DFT results

[BLYP] tetragonal TlInTe2 (I4/mcm): unit-cell parameter a = 9.157 angstrom, lattice parameter c = 7.560 angstrom; vs measured: a = 8.494 Å
[r2SCAN0] Al2FeO4 (Fd-3m, no. 227): V/N = 9.5 Å³/atom; vs measured: volume 9.69 Å³/atom (diffraction)
[revTPSS] rock-salt RbF: unit-cell parameter a = 5.705 angstrom; vs measured: a = 5.64 Å (cF8)
[HSE06] Ga3Ce3Ge2O10S3 (P-62c, no. 190): E_f = -2.29 eV atom⁻¹